formula	symmetry	system	functional	cell volume per atom [Å³/atom]	experiment
InGa2Al3As6	Pmm2, orthorhombic	-	MS-PBEl	24.2	-
Cs2SiS3	C2/m, monoclinic	-0.75% uniaxial deformation along [010]	SCAN+rVV10	32.4	-
V2MoAl	Ama2	-	HSE12+SOC	13.9	-
CuInGa4Se8	P-42m, tetragonal	-	PET-OMAD-S (machine-learned potential)	23.9	-
AlB2P3	P3m1, trigonal	+0.75% uniaxial deformation along [0001]	PBEsol	14.3	-
Li2ScTlS2Se2	P1, triclinic	-2.25% uniaxial deformation along [010]	r2SCAN	24.9	-
sodium yttrium sulfide (NaYS2)	R-3m, rhombohedral	-	LDA	21.3	volume = 22.49 Å³/atom (302 K, diffraction)
K2H2TeS	Cm, monoclinic	-	GAM	27.2	-
RuNi3Al4	Im-3m, cubic	-	rMS-RPBEl	12.3	-
TaPd2Ni	P4/mmm, tetragonal	under biaxial strain of -2.4% in the (001) plane	HSE03	14.0	-
PdAu2Zn2	R-3m, rhombohedral	under an applied pressure of 3 GPa	HSE06	15.3	-
epsilon-indium(II) selenide	-	under an applied pressure of 6 GPa	r²SCAN+D3(BJ)	25.7	-